Calculated properties

formula & symmetry & system & lab value & method & result \\
\hline
TaWMoS6 & P3m1 & -1.5% biaxial strain in the (0001) plane & - & r2SCAN+D3(BJ) & strain normal to the (0001) plane 0.645 % \\
WMoSe6 & Pmma & at 1 GPa & - & optB88-vdW & volume 33 Å³/atom \\
Al$_2$AuTi$_3$Hf$_3$ & Amm2 & - & - & MACE-MPA-0 (machine-learned potential) & volume 19 Å³/atom \\
ZrSe$_2$ & P2$_1$/c & - & - & r2SCAN+D3(BJ) & shear modulus (Hill average) 35.15 GPa; Young's modulus (Hill average) 88.30 GPa; Poisson's ratio (Hill average) 0.256; longitudinal speed of sound in a polycrystal 4.249 km/s; transverse speed of sound in a polycrystal 2.433 km/s \\
Ti5Si3 & P63/mcm & - & formation enthalpy -580 kJ/mol (298 K) & MACE-MPA-0 (machine-learned potential) & energy of formation -0.8 eV/atom \\
In$_3$Ni$_2$ & P$\bar{3}$m1 & - & - & LDA (VWN) & density of states within about 0.2 eV of the Fermi level 0.358 states/eV per atom \\
GaAlP2 & P3m1 & at 0.5 GPa & - & PBE & volume 21 Å³/atom \\
ZrGeH$_2$ & Pmm2 & - & - & PBE & density 5.329 g/cm³; mean distance to the nearest neighbour 1.931 Å; lattice constant a 3.243 Å; lattice constant b 3.506 Å; lattice constant c 13.64 Å; mean distance from the Ge site to its 4 nearest neighbours 2.084 Å \\
TiOBr & - & freestanding sheet & - & r²SCAN & lattice constant a 3.377 Å; lattice constant b 4.024 Å; mean distance to the nearest neighbour 2.203 Å; height between the outermost atoms 5.185 Å \\
Ti$_3$Ca$_2$BaO$_9$ & Cmmm & +0.5% equibiaxial strain in (100) & - & PBEsol & lattice constant a 5.502 Å; lattice constant b 16.56 Å; lattice constant c 3.912 Å; density 4.705 g/cm³; mean distance to the nearest neighbour 2.090 Å; shortest distance from Ti to its first shell of neighbours 1.923 Å \\
NiRuPt$_2$Si$_4$ & Pm & - & - & PBE & volume 14 Å³/atom \\
WN2 & P63/mmc & -2.4% uniaxial strain along [0001] & - & PBE & static permittivity 14 \\
MnP-type RhGe & - & - & volume 15.01 Å³/atom (diffraction) & MACE-MPA-0 (machine-learned potential) & volume 15 Å³/atom \\
Bi$_4$Pt$_4$Y$_3$La & Cm & - & - & PET-OMAD-S (machine-learned potential) & bulk modulus 90 GPa \\
NbTiHf$_2$N$_4$ & R3m & -2% equibiaxial strain in (0001) & - & PBEsol & strain normal to the (0001) plane 1.818 % \\
α-Sn & - & - & Debye temperature 210 K (gray, calorimetric, low-temperature limit); Sn (I41/amd): longitudinal speed of sound 3320 m/s, or 3.32 km/s (298 K, rolled), transverse speed of sound 1670 m/s (298 K, rolled); Sn (body-centred tetragonal, I41/amd): Knoop hardness 7 kgf/mm² & r²SCAN & Vickers hardness (empirical estimate) 3.822 GPa; longitudinal speed of sound in a polycrystal 3.724 km/s; transverse speed of sound in a polycrystal 2.131 km/s; elastic Debye temperature 214.7 K \\